First-principles data

| Formula | Symmetry | Case | Method | Remark | Formation energy per atom [eV atom⁻¹] | experiment |
|---|---|---|---|---|---|---|
| Pt2AgZn | P4/mmm | - | r2SCAN meta-GGA | - | -0.34 | - |
| YTaO4 | P-4m2 | - | DFT (PBEsol) | doubtful: it includes the strain energy of another functional's geometry | -3.18 | YTaO4 (M' monoclinic, P2/c): formation enthalpy = -3.571 eV/atom (powder, 298 K, oxide melt solution calorimetry with literature oxide enthalpies) |
| Sb2Sr2CaCu2O8 | I4/mmm | - | PBE+D3(BJ) | - | -1.69 | - |
| MnFePd6 | P4/mmm | - | SevenNet-l3i5 (machine-learned potential) | - | -0.14 | - |
| Zn3Sb2P4 | P-43m | - | DFT (PBEsol) | - | 0.21 | - |
| hafnium silicate | C2 | - | DFT (PBE) | - | -2.96 | HfSiO4 (hafnon (zircon structure), I41/amd): formation enthalpy = -2050.6 kJ/mol (298 K, drop solution calorimetry) |
| MgCrPCl | R3m | - | DFT-LDA | - | -0.66 | - |
| Ba2LaRuO6 | R-3 | - | vdW-DF-cx | - | -2.67 | - |
| niobium arsenide | I41md | - | revPBE | doubtful: it includes the strain energy of another functional's geometry | -0.63 | - |
| Nb3CN2 | P-3m1 | - | RPBE | doubtful: it includes the strain energy of another functional's geometry | -0.74 | - |
| SnGe3Se4 | Pm | - | DFT-LDA | - | -0.24 | - |
| SrAl2ZrO6 | P4/mmm | - | DFT-LDA | doubtful: it includes the strain energy of another functional's geometry | -3.50 | - |
| Bi2InGaO6 | P-6m2 | - | DFT (PBEsol) | - | -1.42 | - |
| NaLaTi2O6 | I-42m | - | DFT (PBE) | - | -3.01 | - |
| frohbergite (iron ditelluride) | - | - | DFT-LDA | doubtful: it includes the strain energy of another functional's geometry | -0.24 | formation enthalpy = -17.3 kcal/mol (ε, 298 K) |
| aluminum antimonide | Cm | initialized in the P1 phase | PET-MAD-S 1.6 (machine-learned potential) | - | 0.12 | AlSb (F-43m): formation enthalpy = -50.4 kJ/mol (298 K) |
| NiCuZn4 | P6/mmm | - | SevenNet-0 (machine-learned potential) | - | -0.12 | - |
| 4H-tin diselenide | - | - | PBE+D3(BJ) | - | -0.37 | SnSe2 (P-3m1): formation enthalpy = -125 kJ/mol, or -0.432 eV/atom (298 K) |
| Cs2AuCuO2 | C2/m | - | DFT (PBE) | - | -0.97 | - |
| BaAl2TiO6 | R32 | - | DFT (PBE) | doubtful: it includes the strain energy of another functional's geometry | -2.61 | - |
| TiV | Pm-3m | - | MS2 | doubtful | 0.16 | - |
| In3Cu5O4 | Cm | - | rev-vdW-DF2 | - | -0.54 | - |
| ZnGeAs2 | R3m | - | SevenNet-0 (machine-learned potential) | - | -0.13 | ZnGeAs2 (I-42d): formation enthalpy = -73.2 kJ/mol |
| Zn2ZrGeO6 | R3 | - | DFT (PBEsol) | - | -2.14 | - |